Calculated properties

We ran r²SCAN on monoclinic SnGe4C (P21) and found that its theoretical density is 5.828 g/cm^3, its mean NN distance is 2.190 angstrom, its unit-cell edge length a is 6.635 angstrom, its lattice parameter b is 6.264 angstrom, its unit-cell edge length c is 6.659 angstrom and its β (conventional cell) is 119.8 °.

We ran PBEsol on half-Heusler MgCuSb (+0.75% biaxial strain in the (001) plane) and found that its theoretical density is 5.886 g/cm^3, its mean NN distance is 2.678 angstrom, its shortest Mg nearest-neighbour distance is 2.678 angstrom, its longest Mg bond length in the first coordination shell is 2.678 angstrom and its relative change in the (001) interplanar spacing is -0.625 %.

When cubic ZrNF (F-43m) (+1% uniaxial strain along [001]) is calculated with PBEsol, the theoretical density is 5.992 g/cm^3, the mean NN distance is 2.236 angstrom, the shortest F nearest-neighbour distance is 2.236 angstrom, the longest F bond length in the first coordination shell is 2.236 angstrom and the mean ε_trans is -0.187 %.

When rhombohedral CsAsF6 (R-3) is calculated with r²SCAN, the theoretical density is 3.934 g/cm^3, the mean NN distance is 1.915 angstrom, the unit-cell edge length a is 7.710 angstrom, the unit-cell edge length c is 7.915 angstrom and the average nearest-neighbor distance at the 12-coordinate Cs site is 3.198 angstrom. In the lab, it shows a = 7.723 Å (single crystal, single-crystal X-ray diffraction).